formula & space group & system & method & remark & result & observed \\
\hline
orthorhombic CdSn$_{2}$Te$_{3}$ & #69 & - & DFT-HSE06 & - & computed band gap 0.00 eV & - \\
NbCo & Pnma & (001) surface, 7.5 Å film & DFT-r2SCAN & - & surface energy 2.51 J/m2 & - \\
half-Heusler NiTiSb & - & Ni-site Co (Co$_{Ni}$), 1 in 8 & TM & doubtful: it includes the strain energy of another functional's geometry & substitution energy -0.43 eV & - \\
PdAu3In2 & C2/m & (100) surface, 17.8 Å film & DFT (LDA) & - & work function 4.48 eV & - \\
ScGa2AlN4 & Cmmm & - & DFT (LDA) & - & computed widest gap near the Fermi level 0.257 eV; computed gap between filled and empty levels 0.257 eV & - \\
Fr6H2BrF3 & Cm & - & DFT-PBEsol & - & energy of formation -1.58 eV/atom & - \\
Y3Au2Zn & P4/mmm & (110) surface, 10.1 Å film & DFT-r2SCAN & - & mean distance to the nearest neighbour 2.969 Å; distance between the film's outermost nuclei 7.662 Å; shortest distance between two atoms 2.940 Å & - \\
tetragonal Cu$_{4}$PtRh(110) surface & #123 & 3.8 Å film & TM & - & computed band gap 0.00 eV & - \\
monoclinic InAg$_{5}$Au$_{4}$ & #12 & - & DFT (LDA) & doubtful & density of states within about 0.2 eV of the Fermi level 0.257 states/eV per atom & - \\
tetragonal BiLa$_{7}$Sb$_{2}$N$_{2}$ & #139 & N-site F (F$_{N}$), 10% F & r²SCAN+SOC & - & density of states within about 0.4 eV of the Fermi level 0.789 states/eV per atom & - \\
tetragonal SnAg$_{3}$ & #139 & - & DFT-PBEsol & - & density of states within about 0.2 eV of the Fermi level 0.281 states/eV per atom; mean Fermi velocity 9.338 10⁵ m/s & - \\
tetragonal In$_{3}$AgSb$_{2}$Te$_{2}$ & #115 & In-site Cd (Cd$_{In}$) (next to 2 Sb and 2 Te), 1 in 12 & PET-OMat-S (machine-learned potential) & - & substitution energy 0.26 eV & - \\
monoclinic Pt$_{4}$HfS$_{4}$Se$_{6}$ & #8 & two-dimensional crystal, 1 layer & HSE06+D3(BJ) & - & computed smallest direct gap 1.536 eV & - \\
AgHg2BSe4 & I-4 & (100) surface, 14.4 Å film & DFT-PBEsol & - & surface energy 0.44 J/m2 & - \\
La2AgSi2 & P4/mbm & neutral B interstitial, 30-atom cell & BEEF-vdW & - & density of states within about 0.4 eV of the Fermi level 0.551 states/eV per atom & - \\
monoclinic ordered Mg$_{0.25}$Zn$_{0.75}$WO$_{4}$ & #5 & - & DFT-HSE06 & - & mean distance from Zn to its 6 nearest neighbours 2.123 Å; mean distance from Mg to its 6 nearest neighbours 2.104 Å & - \\
MnP-type VS(110) surface & - & 8.3 Å film & DFT-PBEsol & - & work function 4.28 eV & - \\
chalcopyrite CdSnAs2 & I-42d & - & DFT-HSE06 & - & computed widest gap near the Fermi level 0.244 eV; computed gap between filled and empty levels 0.244 eV & band gap = 0.26 eV (chalcopyrite, 0 K) \\
monoclinic Mo$_{2}$TiS$_{5}$Se & #8 & two-dimensional crystal, 2 layers & r²SCAN+D3(BJ) & doubtful: the gap is so narrow that the bands may be crossed or inverted & computed band gap 0.12 eV & - \\
rhombohedral Sn$_{3}$TiS$_{7}$Se & #160 & neutral S vacancy (V$_{S}$) (site 1 of 3), 24-atom cell, from the pure elements & DFT-PBEsol & - & defect formation energy 0.99 eV & - \\
cubic NbO & #221 & - & r²SCAN-L & - & density of states within about 0.4 eV of the Fermi level 0.396 states/eV per atom & - \\
tetradymite-type Sb2SeTe2 & R-3m & Au substituting for Sb, 1 in 14 & DFT-r2SCAN & - & computed widest gap near the Fermi level 0.403 eV; computed gap between filled and empty levels 0.000 eV & undoped Sb2SeTe2 (R-3m): band gap = 0.34 eV (296 K, optical transmission) \\
TiTaNbRu3 & P4mm & Sc substituting for Ta, 1 in 4 & r²SCAN+rVV10 & - & density of states within about 0.4 eV of the Fermi level 0.701 states/eV per atom & - \\
monoclinic MoNb$_{3}$As$_{6}$ & #8 & - & DFT-PBEsol & - & computed band gap 0.00 eV & - \\